Within HSE12, ordered Cd₀.₇₅Hg₀.₂₅Te (No. 160) (pressure: 1 GPa) is found to have a volume of 34 Å³/atom.
Within optB88-vdW, Mo₂S₃Se₃V (No. 156) (remark: doubtful: it includes the strain energy of another functional's geometry) is found to have an energy of formation of -0.7 eV/atom.
Within PBEsol, ZrCu2In (Fm-3m) is found to have a lattice constant a of 6.346 Å, a density of 8.658 g/cm³, a mean distance to the nearest neighbour of 2.748 Å, a shortest distance from Zr to its first shell of neighbours of 2.748 Å and a longest distance from Zr to its first shell of neighbours of 2.748 Å. Experimentally, it has a = 6.338 Å.
Sc2InN3 (Immm) was studied in LDA, where its calculated band gap equals 1.0 eV.
Within LDA, Mg2NiO3 (Immm) is found to have a calculated band gap of 1.0 eV.
B₂Ir (No. 59) was studied in r2SCAN, where its energy of formation equals -0.1 eV/atom.
Within r2SCAN, Al₃As₂CuSe₂ (No. 115) is found to have a lowest optical phonon at the zone centre (negative if imaginary) of 61.14 cm⁻¹, a mean electronic relative permittivity of 7.585 and a long-wavelength refractive index (mean over directions) of 2.754.
Within HSE06, 1T-PdSe₂ (No. 164) (-2% uniaxial strain parallel to [0001]) is found to have a calculated band gap of 0.0 eV. Experimentally, unstrained PdSe2 (layered pentagonal, Pbca) has a band gap of 0.49 eV (300 K, photoconductor spectral response).